compound  symmetry  case  expt.  functional  remark  result
ZnHgSi2O6  R3  -  -  HSE06  -  calculated smallest direct gap 3.704 eV
BiI₆KSr  P312  -  -  r²SCAN  doubtful  hole mass (harmonic mean over directions) 2.278 m_e
K₂NbO₄Rb  I4̄  -  -  MACE-MPA-0 (machine-learned potential)  -  elastic constant C44 10.55 GPa; Poisson's ratio (Hill average) 0.353; longitudinal speed of sound in a polycrystal 3.862 km/s; transverse speed of sound in a polycrystal 1.843 km/s; elastic Debye temperature 215.9 K
CsI₄In₂Tl  P2/m  +1% [010] uniaxial strain  -  PBEsol  -  volume 44 Å³ per atom
BeCd₂Te₄Zn  I4̄  -  -  PET-MAD-S 1.6 (machine-learned potential)  -  lowest optical phonon at the zone centre (negative if imaginary) 47.85 cm⁻¹; mean lattice thermal conductivity at 300 K 6.112 W/(m K); lattice thermal conductivity across the c axis at 300 K 6.418 W/(m K); lattice thermal conductivity along the c axis at 300 K 5.497 W/(m K); mean lattice thermal conductivity at 300 K with a single isotope of each element 6.273 W/(m K)
ScNi4Au  F-43m  +3.6% uniaxial strain along [111]  unstrained ScNi4Au (MgSnCu4 type, F-43m): a = 6.828 Å (X-ray powder diffraction)  r²SCAN  -  lattice constant a 6.795 Å; density 10.11 g/cm³; mean distance to the nearest neighbour 2.511 Å; shortest distance from Au to its first shell of neighbours 2.780 Å; longest distance from Au to its first shell of neighbours 3.009 Å; mean transverse strain -0.939 %
Au₅Cr  Cmmm  -  -  HSEsol  -  calculated band gap 0.0 eV
Ge₂NiPtSi₂  R3̄m  +2.4% uniaxial deformation along [0001], cell otherwise fixed  -  r²SCAN  -  mean distance to the nearest neighbour 2.467 Å; shortest distance from Si to its first shell of neighbours 2.446 Å; longest distance from Si to its first shell of neighbours 2.522 Å
S₅SeSnZr₂  P3m1  -  -  rVV10  -  volume 24 Å³ per atom
Hg₃Se₂Te  P3m1  -  -  sX-LDA  -  calculated band gap 0.0 eV
ordered Ge₀.₂₅Si₀.₇₅  P4̄m2  -  -  rSCAN  -  volume 21 Å³ per atom
BiCs₄N₄Sb₃  Cm  -  -  HSE06  doubtful: it relaxed to a cell whose proportions differ from the given one's by over 8%  volume 42 Å³ per atom
Rb2MgZn2Se4  C2/m  -  -  r²SCAN  -  formation energy -1.2 eV per atom
S  Cmme  at 2 GPa  -  HSE06+D3  -  lowest optical phonon at the zone centre (negative if imaginary) 74.22 cm⁻¹
chalcopyrite beryllium silicon nitride  -  -  BeSiN2 (Pna21): volume 8.36 Å³/atom (diffraction)  PET-OMAD-S (machine-learned potential)  -  volume 8 Å³ per atom
silver tellurate (Ag₂TeO₄)  Fddd  -  -  PBEsol  doubtful  formation energy -0.4 eV per atom